Compound	Space group	Case	Method	Remark	Result	experiment
Si	Ia-3	-	GFN1-xTB (tight binding)	-	cell volume per atom 20.2 Å³/atom	volume 18.26 Å³/atom (diffraction)
W3Ti	Pmm2	-	SevenNet-0 (machine-learned potential)	-	cell volume per atom 16.3 Å³/atom	-
BeCd4SSe4	Imm2	-	PBEsol	-	conduction-band effective mass 0.10 m0	-
SiO2	P21	at 8 GPa	PBEsol	-	cell volume per atom 11.9 Å³/atom	SiO2 (P3121) at ambient pressure: volume 12.62 Å³/atom (diffraction)
Sc2RuPd	P4/mmm	-	r2SCAN	-	basal-plane resistivity due to electron-phonon scattering at 300 K 7.528 uOhm cm; ρ_ph(300 K) along c 3.925 uOhm cm; λ_e-ph 0.087; electron mean free path at 300 K 38.58 nm	-
In3Al2P2Bi3	R3m	in the In3Al2P2Sb3 lattice	PBEsol	-	lowest optical phonon frequency at Γ (imaginary shown as negative) 13.06 cm-1	-
HfO2	P42/nmc	+3.6% shear strain between [001] and [110]	HSE06	-	lowest optical phonon frequency at Γ (imaginary shown as negative) 85.01 cm-1	-
Sc2InN3	Immm	ε_biax = -1.6% in the (010) plane	PBEsol	-	strain energy 7.860 meV per atom; mean biaxial stress (tension positive) -6.807 GPa	-
In2S	R-3m	-	HSE06	-	cell volume per atom 25.5 Å³/atom	-
AuPbCl3	Pm	-	optB86b-vdW	doubtful	directionally averaged hole effective mass (harmonic mean) 2.776 m0	-
YScN2	Pmmn	+1.5% (001) biaxial strain, out-of-plane dimension fixed	PET-OMat-S+D3(BJ) (machine-learned potential)	without LO-TO splitting	highest-frequency Γ mode without LO–TO splitting 564 cm-1	-
Pd4AuSn	C2/m	-	r2SCAN	-	lattice parameter a 8.861 Å; cell length b 3.941 Å; c-axis lattice parameter 5.812 Å; density 12.76 g cm⁻³; average nearest-neighbour interatomic distance 2.792 Å; interaxial angle β in the conventional cell 108.0 deg	-